Calculated properties

r²SCANh gives Y2In2GaN5 in R-3m (under biaxial strain of -1.5% in the (10-10) plane) a volume of 12.4 Å³/atom.

vdW-DF3-opt2 gives In2Ga2PAs3 in P3m1 (+3.6% uniaxial strain along [0001]) a volume of 25.9 Å³/atom.

DFT-HSE06 predicts that In3BP4 in Pmm2 has a volume of 21.5 Å³/atom.

DFT-r2SCAN predicts that Zr2Si3C4Ge in R3m (at 6 GPa) has a volume of 14.1 Å³/atom.

PET-MAD-S 1.6+D3(BJ) (machine-learned potential) gives CaSO4 (calcium sulfate) in Pmn21 a volume of 12.6 Å³/atom. Experiment gives CaSO4 (Cmcm) a volume of 12.73 Å³/atom (diffraction).

vdW-DF-cx gives HRhS2 in Pmn21 (under biaxial strain of -2% in the (010) plane) a volume of 15.4 Å³/atom.

DFT-r2SCAN gives Heusler MnCo2Sn (+1.5% uniaxial deformation along [110]) a volume of 13.3 Å³/atom. In experiments on unstrained MnCo2Sn (Fm-3m), the volume is 13.57 Å³/atom (diffraction).

r²SCAN+SOC gives TaW2N3 in R32 a volume of 10.4 Å³/atom.

PET-OMat-S (machine-learned potential) predicts that In3BN4 in P-43m (at 9 GPa) has a volume of 12.2 Å³/atom.

PET-OMat-S (machine-learned potential) gives TiSi4C5 in P3m1 a volume of 11.1 Å³/atom.

DFT-PBEsol gives SrRuP in P4/nmm a volume of 23.4 Å³/atom.

HSE06+D3(BJ) predicts that Na2ThBr6 in P-31m has a volume of 31.4 Å³/atom.

DFT-r2SCAN predicts that Pt (platinum) in I4/mmm has a volume of 15.5 Å³/atom. As measured, Pt (Fm-3m) has a volume of 15.09 Å³/atom (diffraction).

SevenNet-0 (machine-learned potential) gives InBPSb in R3m (remark: doubtful: it relaxed to a cell whose proportions differ from the given one's by over 8%) a volume of 21.6 Å³/atom.

MACE-MPA-0 (machine-learned potential) predicts that LaTiPd2 in P4/mmm has a volume of 19.7 Å³/atom.

DFT-PBEsol predicts that GaGeIO6 in P312 has a volume of 12.3 Å³/atom.